## h-BN (P6_3/mmc, no. 194)
rVV10 results
V/N: 9.1 A^3/atom
experimental value: volume = 9.04 Å³/atom (diffraction)

## Zn3SSeTe (P3m1, no. 156)
PBE results
V/N: 24.3 A^3/atom

## Ti4CN3 (Cmmm, no. 65), -2% (001) biaxial strain
LDA results
V/N: 9.0 A^3/atom

## BaSnZr2O6 (P4/mmm)
PET-MAD-S 1.6 (machine-learned potential) results
V/N: 14.6 A^3/atom

## SnGeSiN4 (Pm, no. 6), -0.5% [100] uniaxial strain
PET-OMat-S+D3(BJ) (machine-learned potential) results
V/N: 12.7 A^3/atom

## CuGeO2 (P4/nmm, no. 129), at 7.5 gigapascals
PBEsol+U results
V/N: 12.8 A^3/atom

## ordered ZnS0.875Se0.125 (P3m1, no. 156), at 10 gigapascals
Stillinger-Weber (force field) results
V/N: 18.7 A^3/atom

## ordered Hf0.75Ti0.25SSe (P3m1, no. 156)
PBE+D3(BJ) results
V/N: 22.1 A^3/atom